Volume: theory against experiment

C4H16N10O6S (P-1). Calculations give 8.62 Å³/atom with r2SCAN+rVV10. Experiment gives 8.96 Å³/atom (120 K, diffraction).

trirutile Ta2VO6. Calculations give 11.58 Å³/atom with PBE0, 11.52 Å³/atom with r²SCAN, 11.57 Å³/atom with HSE, 11.52 Å³/atom with r2SCAN+U+rVV10 and 11.69 Å³/atom with GGA-PBE. Measurements give 11.05 Å³/atom (diffraction).

C6H22N4O16P4Zn4 (P-1). Calculations give 8.58 Å³/atom with r2SCAN+rVV10. Measurements give 8.89 Å³/atom (293 K, diffraction).

Ba2GaGeN (P21/m). Calculations give 27.04 Å³/atom with r²SCAN, 27.44 Å³/atom with GGA-PBE, 26.58 Å³/atom with r2SCAN+rVV10 and 27.01 Å³/atom with HSE. Measurements give 26.90 Å³/atom (diffraction).

TmPO4 (I41/amd). Calculations give 11.84 Å³/atom with GGA-PBE, 11.52 Å³/atom with HSE, 11.43 Å³/atom with GGA-PBEsol, 11.07 Å³/atom with LDA and 11.47 Å³/atom with r²SCAN. In the lab it is 11.62 Å³/atom (diffraction).

C4H15N9O12 (P-1). Calculations give 8.48 Å³/atom with r2SCAN+rVV10. In the lab it is 8.87 Å³/atom (173 K, diffraction).

Sr2NdTaO6 (P21/c). Calculations give 14.79 Å³/atom with r²SCAN. Experiment gives 14.67 Å³/atom (diffraction).

C24H16S2 (P21). Calculations give 9.976 Å³/atom with rVV10. Measurements give 10.48 Å³/atom (293 K, diffraction).

Zn3(AsO4)2 (P21/c). Calculations give 13.23 Å³/atom with r²SCAN, 12.99 Å³/atom with r2SCAN+rVV10 and 13.51 Å³/atom with HSE. Measurements give 13.25 Å³/atom (diffraction).

C3H3AgN2 (Pbca). Calculations give 10.77 Å³/atom with r2SCAN+rVV10. Measurements give 11.54 Å³/atom (293 K, diffraction).

C5H13Cl3N2Zn (P21). Calculations give 10.6 Å³/atom with r2SCAN+rVV10, 10.67 Å³/atom with r2SCAN+D3(BJ), 10.71 Å³/atom with rVV10, 10.84 Å³/atom with HSE06+D3 and 10.77 Å³/atom with PET-MAD-S 1.6+D3(BJ) (machine-learned potential). Measurements give 11.21 Å³/atom (293 K, diffraction).

W3CoB3 (Cmcm). Calculations give 10.38 Å³/atom with GGA-PBE, 10.11 Å³/atom with revTPSS and 10.21 Å³/atom with r²SCAN. In the lab it is 10.24 Å³/atom (diffraction).

Er5C2Br9 (P21/c). Calculations give 27.23 Å³/atom with r2SCAN+rVV10. Measurements give 27.84 Å³/atom (diffraction).

C2H4O6P2Sn2 (P21/c). Calculations give 12.17 Å³/atom with r2SCAN+rVV10. In the lab it is 12.44 Å³/atom (293 K, diffraction).

Na2MoO3(SeO3) (P213). Calculations give 14.35 Å³/atom with r2SCAN+U and 14.5 Å³/atom with r²SCAN. Experiment gives 14.69 Å³/atom (diffraction).

C5H4O2N2 (P21/m). Calculations give 9.225 Å³/atom with vdW-DF3-opt1, 10.26 Å³/atom with MACE-MPA-0+D3(BJ) (machine-learned potential), 9.51 Å³/atom with r2SCAN+D3(BJ), 9.842 Å³/atom with HSE06+D3 and 8.407 Å³/atom with LDA. Experiment gives 10.17 Å³/atom (293 K, diffraction).